Calculated properties

r2SCAN+D3(BJ) gives trigonal SSe₈TeTi₅ (#156) a volume of 22.0 Å³/atom.
r2SCAN-L gives ScAgV2O7 (C2) a volume of 13.8 Å³/atom.
DFT (PBEsol) gives Cr3WTi2C6 (C2/m) (-3% uniaxial strain along [010]) a volume of 9.0 Å³/atom.
HSEsol gives CdMnSi (P4/nmm) a volume of 17.8 Å³/atom.
DFT (PBEsol) gives tetragonal As₄BeGe₂Zn (#121) a volume of 21.0 Å³/atom.
Measurements on C10H8N2S2 (P21/c) at ambient pressure find a volume of 10.94 Å³/atom (153 K, diffraction). HSE06+D3 gives C10H8N2S2 (P21/c) (at 1 GPa) a volume of 10.2 Å³/atom.
hybrid DFT (HSE06) gives tetragonal Ba₃OP₂Zn (#123) a volume of 31.3 Å³/atom.
hybrid DFT (HSE06) gives NiAg2CuSn4 (C2/m) a volume of 20.4 Å³/atom.